| crystal | symmetry | system | functional | atomic volume [A^3/atom] | experiment |
|---|---|---|---|---|---|
| Fe2CoGe | P4/mmm, No. 123 | ε_biax = -0.5% in the (100) plane | DFT-PBEsol | 11 | - |
| NbPt2 | Immm, No. 71 | ε_biax = -0.8% in the (001) plane | DFT-HSE06 | 15 | unstrained NbPt2 (Immm): volume 15.60 Å³/atom (diffraction) |